DFT results

Al4 Bi2 O9 [Pbam, orthorhombic]
functional: r2SCAN0
remark: without LO-TO splitting
highest Γ-point phonon frequency: 948 cm^-1
experiment: highest zone-centre phonon 922 cm⁻¹ (powder, FTIR absorption peak)